DFT results

Compound & Space group & System & observed & Functional & Remark & Result \\
\hline
ordered Ti$_{0.5}$Zr$_{0.5}$Se$_{1.5}$Te$_{0.5}$ & P2$_1$/m & - & - & PBE+D3(BJ) & - & volume 24 Å³ per atom \\
AsCdClMn & R3m & (10$\bar{1}$0) plane strained biaxially by -2% & - & DFT (PBE) & not the ground state & mean Fermi velocity 2.754 10⁵ m/s; largest spin moment on one atom 4.149 μB; energy relative to the unstrained cell 2.618 meV/atom; mean in-plane stress, positive in tension -0.680 GPa \\
KMnP & P4/nmm & -3% biaxial strain in the (001) plane & unstrained KMnP (P4/nmm): a = 4.235, c = 7.617 Å (diffraction) & DFT (PBE) & not the ground state & lattice constant a 3.680 Å; lattice constant c 10.95 Å; density 2.800 g/cm³; mean distance to the nearest neighbour 2.592 Å; shortest distance from Mn to its first shell of neighbours 2.276 Å; longest distance from Mn to its first shell of neighbours 2.276 Å \\
NbMnC & I-4m2 & - & - & PET-OMat-S (machine-learned potential) & - & elastic constant C44 65.09 GPa \\
AlO$_3$Y & R32 & pressure: 8 GPa & AlO3Y (Pnma) at ambient pressure: size of the birefringence 0.017 (single crystal, at 589 nm); AlO3Y (orthorhombic distorted perovskite (Pbnm), Pnma) at ambient pressure: electronic permittivity 3.7 (single crystal, along c, 300 K, spectroscopic ellipsometry); AlO3Y (perovskite) at ambient pressure: refractive index 1.94 (emission peak 347 nm) & DFT (PBEsol) & - & lowest optical phonon at the zone centre (negative if imaginary) 118.6 cm⁻¹; mean electronic relative permittivity 3.964; long-wavelength refractive index (mean over directions) 1.991; birefringence (extraordinary less ordinary index) -0.087 \\
CdCs$_2$O$_6$Se$_2$ & R$\bar{3}$m & - & volume 18.52 Å³/atom (298 K, diffraction) & PET-OMat-S (machine-learned potential) & - & volume 20 Å³ per atom \\
ReWSe$_4$ & P$\bar{6}$m2 & - & - & r²SCAN+rVV10 & doubtful: the cells may be in different spin or electronic states, so their differences needn't come from the stated change & density of states within about 0.2 eV of the Fermi level 0.367 states/eV per atom \\
Al$_3$AsSb$_2$ & P3m1 & - & - & BLYP+D3 & - & electron effective mass 0.21 electron masses \\
AlLaMnO$_5$ & P3$_1$ & - & - & PBE+U & - & lattice constant a 7.266 Å; lattice constant c 7.325 Å \\
Ta2Ga3 & P4/m & - & - & BLYP & - & density of states within about 0.2 eV of the Fermi level 0.509 states/eV per atom \\
C$_3$Hf$_2$Ta & I4/mmm & - & - & DFT (PBE) & - & elastic constant C33 591.0 GPa; elastic constant C44 190.6 GPa; Drude plasma energy (mean over directions) 5.519 eV; Drude plasma energy (in the basal plane) 5.417 eV; Drude plasma energy (along c) 5.719 eV; resistivity times mean free path, ρλ (mean over directions) 13.20 10⁻¹⁶ Ω m² \\
KCrW2O8 & C2/m & - & - & r2SCAN meta-GGA & - & magnetic moment 0.2 μB per atom \\
GaAlN2 & P-6m2 & - & - & MACE-MPA-0 (machine-learned potential) & without LO-TO splitting & highest zone-center phonon 615 cm⁻¹ \\
HfZr2Ti3N6 & C2/m & -1.5% biaxial strain in the (001) plane, other dimensions held & - & BLYP & - & density of states within about 0.4 eV of the Fermi level 0.421 states/eV per atom \\
LaO$_3$Sc & C2/c & - & - & DFT-LDA & doubtful: it includes the strain energy of another functional's geometry & formation energy -3.8 eV per atom \\
CuIn$_2$Ni$_3$ & P$\bar{6}$m2 & pressure: 3 GPa & - & DFT (PBE) & - & density of states within about 0.2 eV of the Fermi level 0.510 states/eV per atom \\
HfMg & P$\bar{6}$m2 & - & - & DFT (PBE) & - & volume 22 Å³ per atom \\
ordered Sn$_{0.5}$Si$_{0.5}$C & R3m & (0001) plane strained biaxially by +0.8% & - & DFT (PBEsol) & - & computed smallest direct gap 2.135 eV \\
ordered Ta$_{0.2}$Nb$_{0.8}$P & R$\bar{3}$m & - & - & DFT (PBE) & - & volume 16 Å³ per atom \\
AgGa2S4 & I4/mmm & - & - & DFT (PBE) & doubtful & mean distance to the nearest neighbour 2.288 Å; lattice constant c 13.22 Å; mean distance from the Ga site to its first shell of neighbours 2.173 Å \\
Cl$_2$Sr & Pnnm & - & Cl2Sr (Fm-3m): band gap 7.5 eV & HSE06@PBE & - & computed band gap 6.7 eV \\
ordered CuIn$_{0.5}$Al$_{0.5}$O$_2$ & C2/m & - & - & mBJ & - & computed smallest direct gap 1.462 eV \\
SnSi4C5 & P3m1 & +3% uniaxial strain along [11-20] & - & HSE06@PBE & - & computed band gap 1.6 eV \\
Cl$_{12}$PtRb$_4$Ti & P$\bar{3}$m1 & - & - & PET-MAD-S 1.6+D3(BJ) (machine-learned potential) & - & volume 27 Å³ per atom \\